DFT results

When monoclinic ordered CBr0.5I0.5 (#15) is calculated with GLLB-SC, the calculated VBM–CBM gap is 2.2 eV.
We ran HSE06 on monoclinic Cu5InF8 (#12) and found that its calculated VBM–CBM gap is 2.1 eV.
When trigonal TiSnPtS6 (#156) ((0001)-plane biaxial strain: -1.6%) is calculated with rev-vdW-DF2, the calculated VBM–CBM gap is 0.2 eV.
When orthorhombic CaZrO3 (#63) is calculated with PBEsol, the calculated VBM–CBM gap is 3.6 eV.
When trigonal CrSCl (#156) is calculated with HSE06, the calculated VBM–CBM gap is 2.9 eV.
When cubic Ti4Nb4Mo4CoCu3 (#215) is calculated with PBEsol+DMFT, the calculated VBM–CBM gap is 0.0 eV.
We ran TPSSh on rhombohedral CaBi2TiO6 (#146) (at p = 4 GPa) and found that its calculated VBM–CBM gap is 3.8 eV.
When tetragonal Au2InSn (#123) (with the lattice vectors of Au2AgSn) is calculated with HSE12s, the calculated VBM–CBM gap is 0.0 eV.
When rhombohedral In3Al2N2As3 (#160) (with the lattice vectors of In3Al2N2P3) is calculated with PBEsol, the calculated VBM–CBM gap is 0.0 eV.
When trigonal Sn2TiSe5Te (#156) is calculated with r2SCAN, the calculated VBM–CBM gap is 0.0 eV.
We ran PBEsol on In6P4AsSb (P3m1) (at 6 GPa) and found that its calculated VBM–CBM gap is 0.0 eV.
When CuAu-type In0.5Ga0.5P is calculated with PBE0@PBE, the calculated VBM–CBM gap is 2.3 eV. In the lab, In0.5Ga0.5P (alloy, F-43m) shows a band gap of 1.9 eV (298 K, direct, random alloy (disordered Ga/In)).
When rhombohedral Hf6CSb (#148) is calculated with HISS, the calculated VBM–CBM gap is 0.0 eV.
We ran r2SCAN on tetragonal NbRh2Co (#123) and found that its calculated VBM–CBM gap is 0.0 eV.
When monoclinic Pb3TeSeI2 (#8) is calculated with PBEsol, the calculated VBM–CBM gap is 1.1 eV.
We ran HSE06 on rhombohedral YCuF6 (#148) (remark: doubtful: it relaxed to a cell whose proportions differ from the given one's by over 8%) and found that its calculated VBM–CBM gap is 3.9 eV.
When monoclinic CuAgGeS3 (#8) is calculated with PBEsol, the calculated VBM–CBM gap is 0.0 eV.
We ran r2SCAN on Hf6Al2C (Fm-3m) and found that its calculated VBM–CBM gap is 0.0 eV.
When tetragonal HfAlGa2 (#123) is calculated with MS-PBEl, the calculated VBM–CBM gap is 0.0 eV.
We ran HSE06 on orthorhombic Li3PSe4 (#31) ((010)-plane biaxial strain: -0.8%) and found that its calculated VBM–CBM gap is 2.9 eV.
We ran HSE06 on rhombohedral Ba3La3InO9 (#146) and found that its calculated VBM–CBM gap is 4.2 eV.
We ran HSE06 on G-phase MnAl12 (at p = 10 GPa) and found that its calculated VBM–CBM gap is 0.0 eV.
When monoclinic Nb10Mo (#12) (at p = 2 GPa) is calculated with HSE06, the calculated VBM–CBM gap is 0.0 eV.
We ran GW (G0W0 from PBE) on CsRbH2 (P4/mmm) (+1.2% biaxial strain in the (110) plane) and found that its calculated VBM–CBM gap is 4.4 eV.
We ran LDA on rhodochrosite (MnCO3) (#167) (+2% [0001] uniaxial strain, lateral dimensions fixed) and found that its calculated VBM–CBM gap is 2.1 eV.
When monoclinic POF (#4) (+3.6% [001] uniaxial strain, lateral dimensions fixed) is calculated with HSE06+D3, the calculated VBM–CBM gap is 5.4 eV.
When monoclinic V4Cd5O12 (#15) is calculated with mBEEF, the calculated VBM–CBM gap is 0.2 eV.
When β-Co (-3% [001] uniaxial strain, lateral dimensions fixed) is calculated with PBEsol+DMFT, the calculated VBM–CBM gap is 0.0 eV. Experimentally, unstrained Co (A1, Fm-3m) has a band gap of 0 eV (metallic, no gap).
When monoclinic Pd2PtCd2O8 (#12) is calculated with HSE06, the calculated VBM–CBM gap is 2.6 eV.
We ran revTPSS on Mg2PN3 (Cmc21) (+2.4% uniaxial strain along [010]) and found that its calculated VBM–CBM gap is 3.6 eV. Measurements on unstrained Mg2PN3 (Cmc21) find a band gap of 5.3 eV (powder, N K-edge X-ray emission and absorption spectroscopy).
We ran LDA on hexagonal SrAg4Zn (#187) and found that its calculated VBM–CBM gap is 0.0 eV.
When cubic HfO2 (#205) (with the lattice vectors of PtO2) is calculated with PBEsol+U, the calculated VBM–CBM gap is 4.0 eV. When unstrained HfO2 (phase not stated) is measured, the band gap is 5.68 eV.